Calculated properties

With GGA-PBEsol, we obtain for Sr₆GaN₅ (space group P6₃/mcm, #193) (+2% biaxial strain in the (0001) plane) an a-axis length of 6.763 Å, a unit-cell edge length c of 12.79 Å, a volumetric mass density of 4.361 g/cm³, an average distance from each atom to its closest neighbor of 2.361 Å, a minimum distance from Sr to its nearest neighbors of 2.589 Å and a longest Sr–neighbour distance in the first coordination sphere of 2.637 Å. In the lab, unstrained Sr6GaN5 (P63/mcm) shows a = 6.667, c = 13 Å (173 K, diffraction).
With PBE+D3(BJ), we obtain for SiPCl (space group Ima2, #46) (at 1 GPa) an a-axis length of 5.557 Å, a unit cell dimension b of 9.219 Å, a unit-cell edge length c of 5.493 Å, a volumetric mass density of 2.231 g/cm³, an average distance from each atom to its closest neighbor of 2.199 Å and an average of the 2 shortest interatomic distances from the P site of 2.136 Å.
Calculations on Tb₃Ni₃As₄ (space group I4̄3d, #220) with GGA-PBE yield an a-axis length of 9.056 Å.
With GGA-PBE, we obtain for WTi₂SnS₈ (space group C2/m, #12) (-2% uniaxial strain along [001]) an a-axis length of 11.75 Å, a unit cell dimension b of 6.929 Å, a unit-cell edge length c of 7.298 Å, a volumetric mass density of 4.291 g/cm³, an average distance from each atom to its closest neighbor of 2.434 Å and a minimum distance from Ti to its nearest neighbors of 2.427 Å.
With GGA-PBE, we obtain for MnFeC₂O₆ (space group R3̄, #148) an a-axis length of 4.762 Å, a unit-cell edge length c of 15.60 Å, a volumetric mass density of 3.752 g/cm³, an average distance from each atom to its closest neighbor of 1.475 Å, a minimum distance from O to its nearest neighbors of 1.298 Å and a longest O–neighbour distance in the first coordination sphere of 1.298 Å.
Calculations on rutile stannic oxide (-1.2% biaxial strain in the (110) plane) with GGA-PBE yield an a-axis length of 4.814 Å, a unit-cell edge length c of 3.204 Å, a volumetric mass density of 6.744 g/cm³, an average distance from each atom to its closest neighbor of 2.073 Å, a minimum distance from O to its nearest neighbors of 2.067 Å and a longest O–neighbour distance in the first coordination sphere of 2.098 Å. As measured, unstrained SnO2 (rutile, P42/mnm) has a = 4.74, c = 3.19 Å. As measured, unstrained SnO2 (tetragonal, P42/mnm) has a density of 6950 kg/m³ (293 K).
Calculations on Al₂B₂N₃As (space group P6̄m2, #187) with rev-vdW-DF2 yield an a-axis length of 3.102 Å, a unit-cell edge length c of 13.12 Å, a volumetric mass density of 2.924 g/cm³ and an average distance from each atom to its closest neighbor of 1.791 Å.
Calculations on HfZrCoP (space group P2₁/m, #11) (-0.75% uniaxial strain along [100]) with GGA-PBE yield an a-axis length of 5.190 Å, a unit cell dimension b of 3.629 Å, a unit-cell edge length c of 7.388 Å, a volumetric mass density of 9.117 g/cm³, an average distance from each atom to its closest neighbor of 2.482 Å and a minimum distance from Zr to its nearest neighbors of 2.650 Å.